Calculated properties

When Ni$_{3}$Sb$_{4}$ [C2/m, no. 12] is calculated with LDA, the density of states within about 0.2 eV of the Fermi level is 0.497 states/eV per atom.

When C10H6Se2 (P-1) at ambient pressure is measured, the volume is 12.25 Å³/atom (298 K, diffraction). When C$_{10}$H$_{6}$Se$_{2}$ [P-1, no. 2] (pressurized to 1.5 GPa) is calculated with PET-OMat-S+D3(BJ) (machine-learned potential), the volume is 10.6 Å³ per atom.